DFT results

Compound; Symmetry; System; Theory; Remark; Result; expt.
TlSc₃B; #166; -; DFT-PBEsol; -; near-Fermi-level density of states (DOS, window half-width ≈ 0.4 eV) 0.993 states/eV per atom; -
Zr₁₂C₆As₂PSe₃; #189; -; DFT-r2SCAN; -; enthalpy of formation -1.31 eV per atom; -
AlAu₆Ag₂; #71; -; DFT-HSE06; doubtful: the cell and its end members may not have kept one structure; energy of mixing ΔE_mix (reference states: Ag₈Al and Au₈Al, both in space group I4/mmm) -37.55 meV per atom; -
cubic perovskite barium titanate; -; -; SevenNet-l3i5 (machine-learned potential); -; cell volume per atom 13.1 A^3/atom; volume 13.61 Å³/atom (diffraction)
indium bismuthide; #129; Si-on-Bi substitution (Si(Bi)), with 25% silicon; DFT-PBEsol; -; "lattice parameter c 4.974 angstrom; average bond length at the dopant site (4 nearest neighbors) 2.824 angstrom; relative change in volume per atom -4.211 %"; -
CuScY; #129; (101) facet, d_slab = 11.1 Å; GAM; doubtful: it includes the strain energy of another functional's geometry; surface formation energy 1.51 J m⁻²; -
Ga₃NbZr₄; #140; -; MACE-MPA-0 (machine-learned potential); -; cell volume per atom 19.2 A^3/atom; -
ordered PbS₀.₇₅Se₀.₂₅; #11; (100) facet, d_slab = 7.9 Å; N12-SX; -; computed energy band gap 1.93 eV; -
InIr₈; #139; (110) facet, d_slab = 11.6 Å; DFT-HSE06; -; near-Fermi-level density of states (DOS, window half-width ≈ 0.2 eV) 0.863 states/eV per atom; -
NiZn2Al6; P31m; neutral Al vacancy (4-fold site), 27-atom cell; DFT-PBEsol; -; near-Fermi-level density of states (DOS, window half-width ≈ 0.4 eV) 0.378 states/eV per atom; -
NiCu₃V₄; #42; -; SevenNet-l3i5 (machine-learned potential); -; enthalpy of formation 0.06 eV per atom; -
VIrRh2; P4/mmm; neutral C interstitial, 32-atom cell, from the pure elements; DFT-HSE06; doubtful: it includes the strain energy of another functional's geometry; E_f 1.17 eV; -
SmRhO3; Pnma; (100) surface, 8.6 Å film; MACE-MPA-0 (machine-learned potential); -; surface formation energy 1.29 J m⁻²; -
SnAuSbTe₃; #11; (010) facet, d_slab = 8.6 Å; DFT-HSE06; -; ionization energy 4.95 eV; -
Pd2Zn5; -; (100) film, about 13 Å thick, with Hg for the outermost Zn; DFT-r2SCAN; -; near-Fermi-level density of states (DOS, window half-width ≈ 0.2 eV) 0.334 states/eV per atom; -
FeWV₂; #225; -; DFT-PBEsol; -; "near-Fermi-level density of states (DOS, window half-width ≈ 0.2 eV) 0.610 states/eV per atom; average vF 2.534 10⁵ m/s; G_Hill 120.1 GPa; modulus of elasticity (Hill average) 311.6 GPa; C11 470.7 GPa; C12 149.1 GPa"; -